compound & symmetry & system & theory & mean atomic volume [Å^3/atom] & measured \\
\hline
Ti$_4$W$_5$ & P-3m1 & - & rMS-RPBEl & 16 & - \\
H$_4$PdPtRb$_4$ & Cmmm & - & mBEEF & 25 & - \\
half-Heusler CoSbTi & - & (001) biaxial strain, ε = +0.75% & r²SCAN & 17 & - \\
rock salt OZn & Fm-3m & - & LDA & 9 & OZn (P63mc): volume 11.80 Å³/atom (diffraction) \\
kesterite Ag$_2$SnTe$_4$Zn & - & (001) biaxial strain, ε = +1.5% & LDA & 31 & - \\
CdS$_3$Te$_2$Zn$_4$ & R3m & under 1 GPa & WC & 24 & - \\
Be$_2$N$_3$Sb & Cmc2$_1$ & under 10 GPa & r²SCAN & 9 & - \\
As$_3$GaIn$_4$P$_2$ & Imm2 & (001) biaxial strain, ε = +2% & HSE & 27 & - \\